Calculated properties

At the r²SCAN+rVV10 level, Ra2GaPS5 in Pnma, no. 62 (no spin) shows a V/N of 27.9 A^3/atom.
At the SCAN level, scandium sesquioxide (Sc2O3) in R-3c, no. 167 shows a V/N of 11.6 A^3/atom. Experimentally, Sc2O3 (Ia-3) has a volume of 11.92 Å³/atom (diffraction).
According to r²SCAN, GdVO4 in I41/amd has a V/N of 13.8 A^3/atom. Experiment gives GdVO4 (I41/amd) a volume of 13.63 Å³/atom (diffraction).
According to r²SCAN, Ir3Ge in I4/mcm, no. 140 has a V/N of 14.3 A^3/atom.
According to r²SCAN+rVV10, YAs3Te6 in P2_1/m, no. 11 has a V/N of 30.0 A^3/atom.
According to r²SCAN, Mg2Rh5GeB2 in P4/mbm, no. 127 has a V/N of 12.7 A^3/atom. Experimentally, it has a volume of 12.61 Å³/atom (diffraction).
According to r²SCAN+rVV10, BaTeO3 in P21/m has a V/N of 18.3 A^3/atom. As measured, it has a volume of 18.76 Å³/atom (diffraction).
At the r²SCAN level, BaSrSiO4 in P21/m shows a V/N of 15.9 A^3/atom.